monoclinic Fe3O5B [P2/m, #10] by r²SCAN+U (remark: the magnetic order is undecided) → max. atomic moment 4.01 μ_B, spontaneous magnetization 0.00 T, energy gain of the FM state over the most stable alternative spin configuration -51 meV per magnetic atom; vs experiment: Fe3O5B (low-temperature charge-ordered ludwigite, doubled c, Pnma): ordered moment 2.74 μB (for Fe, 10 K, neutron powder diffraction)
monoclinic tungsten nickel phosphide (WNi3P4) [P21/c, #14] by r²SCAN+rVV10 → formation energy -0.47 eV atom⁻¹